crystal & space group & method & cell volume per atom [Å^3/atom] & lab value \\
\hline
Sr2Pd4BiSb & C2/c & PET-OMat-S (machine-learned potential) & 24.7 & - \\
Rh3NiB2 & C2/m & r²SCAN+rVV10 & 11.2 & - \\
rhombohedral ordered Ga$_{0.4}$Al$_{0.6}$P & R3m & PET-OMAD-S (machine-learned potential) & 20.3 & - \\
orthorhombic Mg$_{2}$BiPO$_{6}$ & Cmcm & PBEsol & 12.3 & Mg2BiPO6 (Pnma): volume 12.25 Å³/atom (diffraction) \\
orthorhombic K$_{2}$PdH$_{3}$Cl & Amm2 & HSE06 & 20.0 & - \\
orthorhombic Mg$_{2}$InBi & Pmmn & SOGGA & 24.4 & - \\
monoclinic Pb$_{6}$S$_{2}$SeTe$_{3}$ & C2/m & PBEsol & 29.8 & - \\
hexagonal Ti$_{4}$AuInC$_{2}$ & P$\bar{6}$m2 & r²SCAN & 14.4 & - \\